SnSiO4 [Cmmm], (010) surface, 12.9 Å film by PBEsol → IP 7.32 eV
NaAlGe [P4/nmm], (100) surface plane, film thickness 12.4 Å by r2SCAN → mean nearest-neighbour distance 2.731 Å, film thickness t from the outermost nuclear positions 10.40 Å, minimum atomic pair distance r_min 2.466 Å
Y₂CoGa₈ [P4/mmm] by r2SCAN → N(E) within ~0.4 eV of EF 0.331 states/eV per atom
δ-GaSe [P63mc], sheet, 1 layer by r2SCAN+D4 → calculated lowest direct band-gap energy E_dir 2.602 eV; vs measured: GaSe (P63mc): band gap 2.3 eV (film, 3 layers, 77 K, scanning tunnelling spectroscopy)
Y₂LuScO₆ [R3], neutral Sc-on-Y antisite (ScY) (site 1 of 2), calculated in a cell of 30 atoms by r2SCAN → calculated largest energy gap near the Fermi level 4.733 eV, calculated energy gap between occupied and unoccupied states 4.733 eV
Ga₂AlN₂P [Cm], Zn substituting for Al (ZnAl) (site 2 of 2), 16.7% Zn-doped by PBE (remark: doubtful) → M_tot per cell 0.241 Bohr magnetons, maximum local spin moment 0.017 Bohr magnetons
LiNbO3-type lithium tantalate, (11-20) surface plane, film thickness 7.7 Å by PET-OMAD-S (machine-learned potential) → γ_surf 1.45 J m-2
Pb₃SnI₈ [P2/m], freestanding sheet, layer count 2 by PET-MAD-S 1.6+D3(BJ) (machine-learned potential) → cleavage energy Ecl 0.18 J m-2